{"formula": "B2 CoGa", "sg": "Pm-3m", "case": "+1.2% uniaxial strain along [001]", "xc": "r²SCAN", "volume [Å³ per atom]": 12, "expt.": "unstrained CoGa (Pm-3m): volume = 11.92 Å³/atom (diffraction)"}
{"formula": "FeIrN4", "sg": "P2_12_12", "xc": "PET-OMat-S (machine-learned potential)", "volume [Å³ per atom]": 9}
{"formula": "TaMoC2", "sg": "P-6m2", "xc": "PBEsol", "volume [Å³ per atom]": 11}
{"formula": "Cr5NiTe8", "sg": "P2/m", "case": "-1% biaxial strain parallel to (001)", "xc": "MACE-MPA-0 (machine-learned potential)", "volume [Å³ per atom]": 24}
{"formula": "BeZnTe2", "sg": "Pm", "case": "ordering with Pm symmetry, 50% of pairs unlike", "xc": "r²SCAN", "volume [Å³ per atom]": 26}
{"formula": "MgTiFe4", "sg": "F-43m", "xc": "LDA", "volume [Å³ per atom]": 12}
{"formula": "KAg3S2", "sg": "R-3m", "xc": "MACE-MPA-0 (machine-learned potential)", "volume [Å³ per atom]": 24}
{"formula": "zeta-Fe2N-type CV2", "case": "+1% strain applied along the [100] axis", "xc": "PBEsol", "volume [Å³ per atom]": 11, "expt.": "unstrained CV2 (Pbcn): volume = 10.99 Å³/atom (diffraction)"}